First-principles data

MgCdZn4Te6 (Pmm2, #25); GGA-PBEsol; volume: 30 Å^3/atom
TlRbBi2S4 (C2, #5); GGA-PBEsol; volume: 30 Å^3/atom
TaV2C2 (R-3m); HSE06 hybrid DFT; volume: 11 Å^3/atom
stannite Ag2CdGeSe4; PET-OMAD-S (machine-learned potential); volume: 26 Å^3/atom
LaCdSi (P6_3/mmc, #194); GGA-PBEsol; volume: 24 Å^3/atom
NiCd (Pnma); DFT-LDA; volume: 14 Å^3/atom [experimental value: NiCd (Fd-3m): volume = 15.41 Å³/atom (293 K, diffraction)]
BeZnTe2 (P-4m2, #115); PET-OMAD-S (machine-learned potential); volume: 25 Å^3/atom
Zr4As3PTe2Se2 (P1, #1); MACE-MPA-0 (machine-learned potential); volume: 22 Å^3/atom
RhPt5 (C2/m), +1.2% uniaxial strain along [100]; GGA-PBEsol; volume: 15 Å^3/atom
Ag3Sn (Pm-3m, #221); mBEEF; volume: 19 Å^3/atom [experimental value: Ag3Sn (Pmmn): volume = 18.49 Å³/atom (diffraction)]
Pd2NiGa (P4/mmm); GGA-PBEsol; volume: 13 Å^3/atom
La3Tl2 (Immm, #71); HSE06 hybrid DFT; volume: 33 Å^3/atom
Ta2Nb2AsP3 (Pmm2); HSEsol; volume: 16 Å^3/atom
Ta2Si (P-3m1, #164); r2SCAN meta-GGA; volume: 18 Å^3/atom
Zr3Sn (Pm-3m, #221); HISS; volume: 22 Å^3/atom [experimental value: Zr3Sn (Pm-3n): volume = 22.31 Å³/atom (diffraction)]
Nb2InB2 (Cmmm, #65); HSE06 hybrid DFT; volume: 14 Å^3/atom